Computed values

Y₃Ru₂Ni (P4/mmm) by r2SCAN meta-GGA (remark: doubtful) -> D(E) averaged from about 0.2 eV below to about 0.2 eV above EF 0.418 states/eV per atom
TiSe₂ (Pbcn) by rMS-RPBEl -> cell volume per atom 22 Å^3/atom; vs observed: TiSe2 (P-3m1): volume 21.80 Å³/atom (diffraction)
TiPtGe (P6₃mc) by r2SCAN meta-GGA (remark: doubtful) -> electrical resistivity at 300 K 58 uOhm cm; vs observed: TiPtGe (Pnma): resistivity 1085 μΩ cm (polycrystal, 300 K, four-probe)
Ge₄As₃PSe₄ (P1) by rVV10 -> cell volume per atom 26 Å^3/atom
TaMnIrAl (F-43m), +0.75% uniaxial strain along [111] by optPBE-vdW (remark: doubtful: the gap is so narrow that the bands may be crossed or inverted) -> calculated E_gap 0.1 eV
AlB₃N₄ (Cm), uniaxial [100] strain of -0.8% by r2SCAN+rVV10 -> cell volume per atom 8 Å^3/atom
Cs₃La₃Te₂S₄ (P1) by DFT (PBEsol) -> direction-averaged optical dielectric constant 5.383, n_avg (long-wavelength limit, mean over directions) 2.320
MgZrCo (Cmcm), under 9 GPa pressure by HSE06 hybrid DFT -> D(E) averaged from about 0.2 eV below to about 0.2 eV above EF 0.483 states/eV per atom
NiAuSn (I4/mmm) by r2SCAN+rVV10 -> cell volume per atom 17 Å^3/atom
ordered Cd₀.₅Hg₀.₅S (P3m1), under biaxial strain of +1.2% in the (0001) plane by HSE06@PBE -> calculated direct band gap 1.131 eV
HfNbZn₆ (P4/mmm) by DFT (PBEsol) -> lowest Γ-point phonon frequency excluding acoustic modes (imaginary reported as negative) 104.2 cm-1, phonon contribution to the basal-plane electrical resistivity at 300 K 24.82 uOhm cm, c-axis electron-phonon resistivity at 300 K 30.20 uOhm cm, e-ph coupling constant 0.362, conduction-electron mean free path at 300 K 6.464 nm
W₃Rh₂Pt (P4/mmm) by DFT (PBEsol) -> D(E) averaged from about 0.2 eV below to about 0.2 eV above EF 0.506 states/eV per atom, G_Hill 177.1 GPa, VRH-averaged elastic modulus E 449.5 GPa, elastic modulus C11 674.7 GPa, elastic modulus C12 92.79 GPa, elastic modulus C13 211.1 GPa
GeSi₂C₃ (Cm), under biaxial strain of -1% in the (001) plane by vdW-DF2 -> strain energy 3.102 meV/atom, mean in-plane stress σ∥ (positive = tensile) -4.120 GPa
Ag₂Al (P2₁/m) by DFT (PBEsol) -> D(E) averaged from about 0.2 eV below to about 0.2 eV above EF 0.258 states/eV per atom
YZr2N3 (P-3m1) by r2SCAN+SOC -> formation energy per atom -2.0 eV atom⁻¹
Ca₄SbTe₂Cl (I4/mmm) by DFT-LDA -> formation energy per atom -1.7 eV atom⁻¹
LaAlGa₂ (P3̄m1) by PET-MAD-S 1.6 (machine-learned potential) -> lowest Γ-point phonon frequency excluding acoustic modes (imaginary reported as negative) 14.23 cm-1
BaMgBiF (P4/nmm) by r2SCAN+D3(BJ) -> calculated E_gap 1.4 eV; vs observed: band gap 0.9 eV (LaOAgS-type (1111) tetragonal, powder, diffuse reflectance)
Na₂SeI₄ (I4/mmm) by DFT (PBEsol) -> cell volume per atom 36 Å^3/atom
CaMgSn₂O₆ (Imm2) by DFT (PBEsol) -> cell volume per atom 12 Å^3/atom
Cs₄AuCl₃ (Pm3̄m) by DFT (PBEsol) -> hole effective mass mh* harmonically averaged over directions 0.474 m_0, G_Hill 6.32 GPa, VRH-averaged elastic modulus E 16.41 GPa, elastic modulus C11 32.19 GPa, elastic modulus C12 4.20 GPa, elastic modulus C44 3.47 GPa
Cs₄Mg₂Pb₂As₃P (Fmm2), fixed Cs₄Mg₂Cd₂As₃P cell by PET-MAD-S 1.6 (machine-learned potential) -> lowest Γ-point phonon frequency excluding acoustic modes (imaginary reported as negative) 21.65 cm-1
FeC₄O₄ (Ibam) by r2SCAN+rVV10 -> highest Γ-point phonon frequency of the simulation cell 2174 cm-1
ordered Sr₀.₅Ca₁.₅Zn (P4/mmm) by LDA (VWN) -> calculated E_gap 0.0 eV
ordered Ca₀.₂₅Sr₀.₇₅S (P4/mmm) by r2SCAN meta-GGA -> formation energy per atom -2.5 eV atom⁻¹
W₂CuGa (Pmmm) by optPBE-vdW (remark: doubtful) -> mean Fermi velocity ⟨vF⟩ 5.215 10⁵ m/s
wurtzite InAs (P63mc), +2% uniaxial strain along [11-20], other dimensions held by r2SCAN meta-GGA -> mean NN distance 2.656 Å, minimum distance from As to its nearest neighbors 2.656 Å, maximum first-shell bond length around arsenic 2.666 Å
Li2CdF6 (Fm-3m) by DFT (PBEsol) -> cell volume per atom 13 Å^3/atom
Zn₂SnSe₃S (Cm) by PET-OMat-S (machine-learned potential) -> formation energy per atom -0.6 eV atom⁻¹
ThCr2Si2-type GdIr₂Si₂, under biaxial strain of -2% in the (001) plane by HSE06 hybrid DFT -> D(E) averaged from about 0.4 eV below to about 0.4 eV above EF 0.246 states/eV per atom, highest spin moment of any atom 7.152 μB, strain energy 18.27 meV/atom, mean in-plane stress σ∥ (positive = tensile) -9.104 GPa
LaSbO₄ (I4₁/a) by AM05 (remark: doubtful: it includes the strain energy of another functional's geometry) -> formation energy per atom -2.2 eV atom⁻¹
YRu6P4 (P-6m2) by LAK -> cell volume per atom 14 Å^3/atom